First-principles data

At the PBEsol level, Sc6MnZnN2 [R32] shows a density of 4.228 g/cm³, a mean distance to the nearest neighbour of 2.306 Å, a lattice constant a of 6.135 Å, a lattice constant c of 15.11 Å, a mean distance from Zn to its 3 nearest neighbours of 2.756 Å and a mean distance from Mn to its 3 nearest neighbours of 2.730 Å.
At the HSE06+D3(BJ) level, SnPt3S4Se4 [P-3m1] shows a theoretical widest gap near the Fermi level of 0.912 eV and a theoretical gap between filled and empty levels of 0.912 eV.
At the LDA level, a neutral titanium-on-nickel antisite defect (Ti$_\text{Ni}$) in TiNiGe [P4/nmm, No. 129] (simulation box of 24 atoms) shows a density of states within about 0.4 eV of the Fermi level of 0.627 states/eV per atom.
According to TM, lutetium-site tungsten (W$_\text{Lu}$) in zircon LuVO$_{4}$ (1-in-6 replacement) has a theoretical widest gap near the Fermi level of 2.293 eV and a theoretical gap between filled and empty levels of 0.147 eV. Experimentally, undoped LuVO4 (I41/amd) has a band gap of 3.76 eV (optical absorption).
According to LDA+U, MgGeNb$_{2}$O$_{8}$ [Cm, No. 8] has a theoretical widest gap near the Fermi level of 3.032 eV and a theoretical gap between filled and empty levels of 3.032 eV.
At the LDA level, a neutral arsenic monovacancy (V$_\text{As}$) (next to 4 Ga) in Ga$_{3}$BNAs$_{3}$ [P1, No. 1] (32-atom host supercell, chemical potentials taken from the elemental phases) (remark: doubtful: it includes the strain energy of another functional's geometry) shows a formation energy of 1.14 eV.
According to BEEF-vdW, palladium-site silver (Ag$_\text{Pd}$) (4-fold site) in Pd$_{7}$BiAs$_{2}$ [Fmmm, No. 69] (1-in-21 replacement) (remark: doubtful: it includes the strain energy of another functional's geometry) has a substitution energy of 0.89 eV.
According to optB88-vdW, alpha-NiMoO$_{4}$ [C2/m, No. 12] has a largest spin moment on one atom of 1.533 μB. Measurements on it find an ordered moment of 1.45 μB (for Ni, 1.5 K, neutron powder diffraction).